Calculated properties

Task: estimate the DFT (PBEsol) result for Ba2GdSbO6 double perovskite.
Answer: volume per atom 15.1 Å^3/atom

Task: estimate the rVV10 result for triclinic C7H9NO6S (space group P-1) (under an applied pressure of 1.5 GPa).
Answer: volume per atom 8.9 Å^3/atom
Measurements on C7H9NO6S (P-1) at ambient pressure find a volume of 9.66 Å³/atom (293 K, diffraction).